## O6Si2Zr (space group C2/c, No. 15)
DFT (r2SCAN) results
formation energy: -3.21 eV/atom

## F5TeTl (space group Pnma, No. 62)
r2SCAN+rVV10 results
volume: 16.7 Å³/atom
measured: volume = 17.93 Å³/atom (diffraction)

## K3Se3Ti (space group P2_1/c, No. 14)
r2SCAN+rVV10 results
bulk modulus: 23 GPa

## V10Ge3Si3 (space group Fmm2)
DFT (r2SCAN) results
formation energy: -0.50 eV/atom

## FeSbTe (space group P21/c)
r2SCAN+rVV10 results
shear modulus: 86 GPa
Young's modulus: 204 GPa

## V5C2 (space group C2/m), (010) surface
DFT (r2SCAN) results
surface energy: 3.00 J/m2

## Co2GeAs (space group P21/c), (100) surface, no spin
DFT-PBEsol results
work function: 4.79 eV

## CaCo2F6 (space group P-31m), temperature: 300
Boltzmann equation in PET-OMat, on a structure that the potential relaxed and DFT didn't results
remark: without scattering by spins
lattice thermal conductivity along b at 300 K by the Boltzmann equation in a learned potential: 5.97 W/(m K)
lattice thermal conductivity along c at 300 K by the Boltzmann equation in a learned potential: 4.11 W/(m K)

## AlB2 (space group P6/mmm, No. 191)
DFT (r2SCAN) results
bulk modulus: 194 GPa
measured: bulk modulus = 170 GPa

## GePtSe (space group Pca2_1, No. 29)
r2SCAN+rVV10 results
bulk modulus: 140 GPa

## HfPt8(301) surface (space group I4/mmm, No. 139)
r2SCAN+rVV10 results
work function: 5.37 eV

## Pd4Au3 (space group C2/m)
r2SCAN, from the Fermi surface results
mean plasma frequency: 4.72 eV